DFT results

compound, space group, expt., theory, G-modulus [GPa], elastic modulus (E) [GPa]
Cs3SeS4, P-1, -, r²SCAN+rVV10, 5, 14
Li3Au28Zn18In7, #146, -, r²SCAN, 23, 65
Be9C3N2, #119, -, r²SCAN, 140, 342
Tl4Nb4O13, #216, -, r²SCAN, 75, 192
Ga4As2O9, #10, -, r²SCAN, 59, 152
InMo2O4, #2, -, r²SCAN, 34, 83
isoferroplatinum (FePt3), -, -, r²SCAN, 96, 255
CaSb2O4, #135, -, r²SCAN, 14, 38
Cs2ZnO2, #139, -, r²SCAN, 9, 25
W7Re2B4C7, Pmm2, -, r²SCAN, 296, 709
Mo4PdAu3C2, #164, -, r²SCAN, 62, 168
K2(NO2)(NO3), Pmc21, -, r²SCAN, 6, 17
Mg2WMoN4, #57, -, r²SCAN, 208, 496
Fe5(BO3)4, #2, -, r²SCAN+U, 58, 151
Sc2WAl3, #166, -, r²SCAN, 83, 201
TaPtSi, #62, -, r²SCAN, 82, 222
Nb4WC5, #87, -, r²SCAN, 211, 521
KNa3Ni8Co4O16, Cmmm, -, r²SCAN+U+rVV10, 112, 281
Li3Zr12O8N8, #166, -, r²SCAN, 72, 185
BaLa5Hf12N18, #12, -, r²SCAN, 141, 342
SrO (strontium monoxide), #14, "SrO (Fm-3m): shear modulus 58.7 GPa, Young's modulus 142.3 GPa (300 K, Hill average of single-crystal elastic constants)", r²SCAN, 47, 118
Al2TaMo2N6, #63, -, r²SCAN, 192, 467
Bi2Mg4O9, #165, -, PBEsol, 71, 180
MgNiO3, #161, -, r²SCAN+U, 112, 283
CaAgTlIn, #51, -, r²SCAN, 22, 58
Zr5Ge4, #92, -, r²SCAN, 78, 196
CsSc2ZrTe2, #123, -, PBEsol, 29, 73
MnZn7In15Sn8BiSb32, #1, -, r²SCAN+rVV10, 20, 53
LiTi3O4, #12, -, r²SCAN, 81, 217
La2ScZr4S10, #12, -, r²SCAN, 49, 125
GaAl12, #148, -, r²SCAN, 36, 96
ZnBe2S3, #36, -, r²SCAN+rVV10, 55, 138